First-principles data

| Compound | Space group | System | Theory | Remark | Result | observed |
|---|---|---|---|---|---|---|
| GdAu | Pm-3m | (221) surface | r2SCAN | - | work function Φ 3.02 eV | - |
| ScCoGe | No. 62 | - | r2SCAN | - | solar absorptance of a flat surface 49 %; visible light transmittance of a film 10 nm thick 27 %; LSPR quality factor −ε′/ε″ (λ = 633 nm) 0.00; reflectance at 633 nm 49 %; avg. imaginary dielectric constant from band-to-band transitions (800–2500 nm) 32.7; mean absorption cross section per unit volume of a small sphere in water at wavelengths from 700 to 1350 nm 5.3 μm² per μm³ | - |
| petzite (AuAg$_3$Te$_2$) | - | (110) surface | r2SCAN+rVV10 | may be polar | specific surface energy 0.53 J/m2 | - |
| La$_{2}$Mo$_{3}$O$_{12}$ (lanthanum(III) molybdate) | No. 15 | - | HSE06 | - | calculated smallest valence-to-conduction band separation at the same k-point 5.10 eV | band gap 3.6 eV (crystalline La2Mo3O12 with isolated MoO4 tetrahedra, powder, diffuse reflectance) |